First-principles data

Task: estimate the PW91 result for δ′-niobium nitride (external pressure of 12 GPa).
Answer: theoretical bandgap 0.00 eV
When NbN (δ, cubic, Fm-3m) at ambient pressure is measured, the band gap is 0 eV (a metal, no gap).

Task: estimate the HSE06@PBE result for KNaTe [#129].
Answer: theoretical bandgap 2.80 eV

Q: What does HSE06 give for graphite (carbon) [#194] (+1% equibiaxial strain in (0001))?
A: The theoretical bandgap is 0.00 eV.
Measurements on unstrained C (graphite, P63/mmc) find a band gap of 0.0 eV (0 K).

Q: What does B3LYP give for TiSiC$_2$ [#115]?
A: The theoretical bandgap is 1.98 eV.

Q: What does optB86b-vdW give for Nb [Im-3m]?
A: The theoretical bandgap is 0.00 eV.
In the lab, it shows a band gap of 0 eV (a metal, no gap).

Q: What does LDA give for 3C-gallium phosphide (-2% equibiaxial strain in (111))?
A: The theoretical bandgap is 1.24 eV.
In the lab, GaP (F-43m) shows a band gap of 2.24 eV (p-type).

Q: What does r²SCANh give for rock-salt strontium selenide?
A: The theoretical bandgap is 3.13 eV.
Experimentally, SrSe (Fm-3m) has a band gap of 3.81 eV (NaCl structure, 2 K, indirect, X-Gamma).

Task: estimate the GW (G0W0@PBE) result for B1 strontium sulfide.
Answer: theoretical bandgap 3.95 eV
When it is measured, the band gap is 4.32 eV (an indirect gap, at an unstated temperature).

Q: What does PW91 give for fcc calcium [#225] (under +4.5% shear between [001] and [110])?
A: The theoretical bandgap is 0.00 eV.
When unstrained Ca (fcc, Fm-3m) is measured, the band gap is 0 eV (a metal, no gap).

Task: estimate the WC result for rock-salt BaS [Fm-3m] (at 1.5 GPa).
Answer: theoretical bandgap 2.11 eV
Measurements on BaS (NaCl type, Fm-3m) at ambient pressure find a band gap of 3.81 eV (single crystal, 2 K, indirect, X conduction band to Gamma valence band).

Q: What does PBEsol give for ZrIrSi$_3$ [#107] (constrained to the LaIrSi$_3$ lattice)?
A: The theoretical bandgap is 0.00 eV.

Task: estimate the PBE result for PbFBr [P4/nmm] (remark: doubtful: it relaxed to a cell whose proportions differ from the given one's by over 8%).
Answer: theoretical bandgap 2.72 eV

Q: What does optB88-vdW give for HfIr3 [Pm-3m]?
A: The theoretical bandgap is 0.00 eV.

Q: What does r²SCAN give for NiAs-type lanthanum monoiodide?
A: The theoretical bandgap is 0.00 eV.

Q: What does HSE06@PBE give for BN [F-43m] (-2% biaxial strain in the (001) plane)?
A: The theoretical bandgap is 5.63 eV.
Experiment gives unstrained BN (cubic, F-43m) a band gap of 6.4 eV.

Q: What does PBEsol give for SrGaSiH [#156] (+1.2% equibiaxial strain in (0001))?
A: The theoretical bandgap is 0.20 eV.

Q: What does HSE06@PBE give for hexagonal lithium peroxide [#194] (+3% (11$\bar{2}$0) biaxial strain, out-of-plane dimension fixed)?
A: The theoretical bandgap is 4.24 eV.
Experimentally, unstrained LiO (P63/mmc) has an optical gap of 3.0 eV (powder, 295 K, UV/Vis diffuse reflectance).

Q: What does r²SCAN give for CaRh$_2$P$_2$ [#139]?
A: The theoretical bandgap is 0.00 eV.

Task: estimate the GW (G0W0@PBE) result for ScInN$_2$ [#123].
Answer: theoretical bandgap 1.18 eV

Task: estimate the LDA (VWN)+SOC result for fcc rhenium.
Answer: theoretical bandgap 0.00 eV
Experiment gives Re (phase not stated) a band gap of 0 eV (a metal, no gap).

Q: What does WC give for TaTiC [#156] (constrained to the TaVC lattice)?
A: The theoretical bandgap is 0.00 eV.

Task: estimate the PBEsol result for Ti$_2$PtAl [#156] (constrained to the Ti$_2$CuAl lattice).
Answer: theoretical bandgap 0.00 eV

Task: estimate the PBEsol result for NbVCN [#156].
Answer: theoretical bandgap 0.00 eV

Q: What does AM05 give for Zr$_2$Ag [#139] (+0.75% equibiaxial strain in (001))?
A: The theoretical bandgap is 0.00 eV.

Q: What does r²SCAN give for YScAlN3 [P3m1] (-3% biaxial strain in the (0001) plane)?
A: The theoretical bandgap is 0.66 eV.

Q: What does GW (G0W0@PBE) give for aluminum antimonide [#216] ([001] axis strained uniaxially by +1.5%)?
A: The theoretical bandgap is 1.64 eV.
In experiments on unstrained AlSb (F-43m), the band gap is 1.62 eV (300 K).

Q: What does HSE06@PBE give for CdCl2-type cadmium bromide [#166] (+1.2% equibiaxial strain in (0001))?
A: The theoretical bandgap is 3.68 eV.
When unstrained CdBr2 (R-3m) is measured, the band gap is 4.47 eV.

Task: estimate the PBE result for InAlP$_2$ [#166] (constrained to the InGaP$_2$ lattice).
Answer: theoretical bandgap 0.00 eV
Experimentally, Al0.5In0.5P (alloy, F-43m) has a smallest direct gap of 2.69 eV (film, 5 K).

Q: What does PBEsol give for double perovskite cesium sodium bismuth chloride?
A: The theoretical bandgap is 3.67 eV.
Experiment gives it an optical gap of 3.1 eV (powder, diffuse reflectance).

Q: What does PBE0@PBE give for CaF2 [Fm-3m] (at 20 GPa)?
A: The theoretical bandgap is 11.37 eV.
In experiments on CaF2 (Fm-3m) at ambient pressure, the band gap is 11.8 eV.

Task: estimate the revPBE result for RbYS$_2$ [#166] (-2% equibiaxial strain in (0001)).
Answer: theoretical bandgap 2.22 eV
Experiment gives RbYS2 (R-3m) a band gap of 4.04 eV (doped, band edge in photoluminescence excitation).

Task: estimate the LDA result for Mg$_4$RhAu$_3$ [#229].
Answer: theoretical bandgap 0.00 eV